Calculated properties

DFT (PBEsol) run on rock-salt SrS (Fm-3m) finished: mean atomic volume = 27 A^3/atom; vs observed: volume = 27.27 Å³/atom (diffraction)
PET-OMAD-S (machine-learned potential) run on LiNa3Br4 (Pm-3m) finished: Debye characteristic temperature from elastic data = 227.2 K
r2SCAN meta-GGA run on rocksalt tantalum monocarbide finished: mean density of states in a window of roughly ±0.2 eV centred on EF = 0.304 states/eV per atom, mean carrier speed at the Fermi energy = 9.997 10⁵ m/s, direction-averaged ωp = 8.452 eV, orientation-averaged ρλ product = 6.979 10⁻¹⁶ Ω m²; vs observed: plasma energy = 7.9 eV (fit to optical phase data)
r2SCAN meta-GGA run on AgCuPt2 (P4/mmm) finished: mean atomic volume = 15 A^3/atom